How well do first-principles methods describe hexagonal Mn3Sn?

### Volume
| source | value | notes |
|---|---|---|
| BEEF-vdW | 15.45 Å³/atom | calculated |
| GGA-PBEsol | 13.24 Å³/atom | calculated |
| HSE06 hybrid DFT | 18.39 Å³/atom | calculated |
| r2SCAN meta-GGA | 16.5 Å³/atom | calculated |
| r2SCAN+rVV10 | 16.17 Å³/atom | calculated |
| DFT-LDA | 12.83 Å³/atom | calculated |
| HSE03 | 18.44 Å³/atom | calculated |
| HSEsol | 17.65 Å³/atom | calculated |
| SevenNet-l3i5 (machine-learned potential) | 14.27 Å³/atom | calculated |
| SevenNet-0 (machine-learned potential) | 14.35 Å³/atom | calculated |
| MACE-MPA-0 (machine-learned potential) | 13.9 Å³/atom | calculated |
| experiment | 15.77 Å³/atom | diffraction |

### C13
| source | value | notes |
|---|---|---|
| MACE-MPA-0 (machine-learned potential) | 29.61 GPa | calculated |
| GGA-PBEsol | 97.17 GPa | calculated |
| HSE06 hybrid DFT | 46.57 GPa | calculated |
| r2SCAN meta-GGA | 25.19 GPa | calculated |
| experiment | 18.1 GPa | hexagonal kagome, antiferromagnetic, single crystal, 300 K, resonant ultrasound spectroscopy |